Simulation summary

crystal & symmetry & system & lab value & functional & remark & result \\
\hline
sodium chromite & C2/m, no. 12 & (001) biaxial strain, ε = -3% & - & DFT-PBEsol & - & lattice constant a 4.894 Å; lattice constant b 2.891 Å; lattice constant c 5.679 Å; density 4.635 g/cm³; mean distance to the nearest neighbour 2.060 Å; shortest distance from Na to its first shell of neighbours 2.302 Å \\
Al$_{3}$B$_{5}$P$_{8}$ & P3m1, no. 156 & - & - & SevenNet-0 (machine-learned potential) & doubtful: it includes the strain energy of another functional's geometry & formation energy -0.04 eV/atom \\
ordered PtGe$_{0.125}$Si$_{0.875}$ & Pm, no. 6 & (010) biaxial strain, ε = -1.5% & - & DFT-PBEsol & - & density of states within about 0.4 eV of the Fermi level 0.240 states/eV per atom; energy relative to the unstrained cell 4.728 meV/atom; mean in-plane stress, positive in tension -3.151 GPa \\
Ti2NbVO8 & Cmm2 & at 12 GPa & - & DFT-r2SCAN & - & density of states within about 0.4 eV of the Fermi level 0.263 states/eV per atom; spin polarisation near the Fermi level 72.28 %; largest spin moment on one atom 1.562 μB \\
Ta$_{2}$NbN$_{3}$ & P3, no. 143 & - & - & RPBE & - & density of states within about 0.4 eV of the Fermi level 0.113 states/eV per atom \\
LiAuBr$_{2}$ & R-3m, no. 166 & - & - & PET-OMat-S (machine-learned potential) & - & volume 23.3 Å³/atom \\
ordered W$_{0.5}$Mo$_{0.5}$Se$_{2}$ & P-6m2, no. 187 & (0001) biaxial strain, ε = +2% & - & PBE+D3(BJ) & - & lowest optical phonon at the zone centre (negative if imaginary) 27.11 cm⁻¹ \\
NiPt & R-3m & +1.5% shear strain between [0001] and [11-20] & unstrained Ni0.5Pt0.5 (alloy, Fm-3m): ordered moment 0.28 μB (for Ni, magnetic diffuse neutron scattering) & DFT-PBEsol & - & density of states within about 0.2 eV of the Fermi level 1.430 states/eV per atom; mean Fermi velocity 3.402 10⁵ m/s; spin polarisation near the Fermi level -65.93 %; largest spin moment on one atom 0.757 μB; energy relative to the unstrained cell 0.916 meV/atom; shear stress 1.474 GPa \\
ordered Hf$_{0.5}$Ti$_{0.5}$O$_{2}$ & I-4m2, no. 119 & (001) biaxial strain, ε = -2.4% & - & DFT-PBEsol & - & energy relative to the unstrained cell 12.94 meV/atom; mean in-plane stress, positive in tension -6.662 GPa \\
GeBiSbSe$_{4}$ & I-4m2, no. 119 & - & - & DFT-PBE & - & formation energy -0.20 eV/atom \\
MgZn6O7 & Cm & +1.5% biaxial strain in the (001) plane, other dimensions held & - & RPBE & - & hole mass (harmonic mean over directions) 0.580 m_e \\
Hf$_{2}$ZrS$_{6}$ & P-3m1, no. 164 & uniaxial strain ε = -0.75% along [1-100] & - & r2SCAN+D3(BJ) & - & volume 22.4 Å³/atom \\